Simulation summary

With DFT (LDA), we obtain for rhombohedral ordered Rb₂Se₀.₅Te₀.₅ (space group No. 166) a C33 of 24.59 GPa, a C44 of 6.79 GPa, a polycrystalline Poisson's ratio ν (Hill average) of 0.351, a polycrystalline longitudinal elastic wave velocity v_l of 2.740 km/s, a transverse elastic wave velocity in the polycrystal of 1.311 km/s and a Debye temperature from elastic wave velocities of 125.2 K.
With PBEsol+DMFT, we obtain for trigonal V₃PtS₃Se₅ (space group No. 156) (on the lattice of Sn3PtS3Se5) a largest persistent d-electron local moment in the paramagnet of 1.481 Bohr magnetons, an instantaneous d-shell moment (maximum over sites) of 2.149 Bohr magnetons and a mass enhancement m*/m of 2.510.
Calculations on TaZn5 (space group P-62m) (on the lattice of TaAu5) with DFT-r2SCAN yield an average distance from each atom to its closest neighbor of 2.832 angstrom and a mean distance d_avg of the 12 nearest atoms from the Zn site of 2.908 angstrom.
With SevenNet-0 (machine-learned potential), we obtain for tetragonal TaRu₅Si₄ (space group No. 123) (-0.75% biaxial strain in the (110) plane) an elastic strain energy of 1.332 meV per atom and a mean in-plane stress σ_∥ (positive = tensile) of -2.181 GPa.
Calculations on hexagonal RbZnP (space group No. 194) with PBEsol on HSE06 bands with spin–orbit coupling yield a directionally averaged electron mobility at 300 K of 319.8 cm²/(V s), an in-plane (basal) electron mobility at 300 K of 361.9 cm²/(V s), a μ_n (∥ c, T = 300 K) of 235.5 cm²/(V s), a μ_p at 300 K (isotropic average) of 47.88 cm²/(V s), a basal-plane μ_p at 300 K of 69.58 cm²/(V s) and an out-of-plane (c-axis) hole mobility at 300 K of 4.475 cm²/(V s).
With MACE-MPA-0 (machine-learned potential), we obtain for TiPtZn (space group P-3m1) a bulk modulus B of 166 GPa.
Experiment gives AlAs (F-43m) at ambient pressure a volume of 22.67 Å³/atom (diffraction). With DFT-HSE06, we obtain for wurtzite AlAs (at 2 GPa) a cell volume per atom of 22.3 Å^3/atom.
With PET-MAD-S 1.6 (machine-learned potential), we obtain for tetragonal Cs₂SeF₂Cl₄ (space group No. 139) (+0.75% uniaxial strain along [110]) a cell volume per atom of 28.8 Å^3/atom.
Calculations on Sc2IrNi3 (space group R-3m) with AM05 yield a ΔE_f of -0.61 eV atom⁻¹.
Calculations on K2NbO3F (space group I4mm) with DFT-PBEsol yield a total (electronic + ionic) dielectric constant of 99.8.
Calculations on monoclinic K₂CdBr₄ (space group No. 12) with vdW-DF2 yield a ΔE_f of -1.65 eV atom⁻¹.
With HSE06+D3(BJ), we obtain for monoclinic HfZrTiS₆ (space group No. 8) a cell volume per atom of 20.2 Å^3/atom.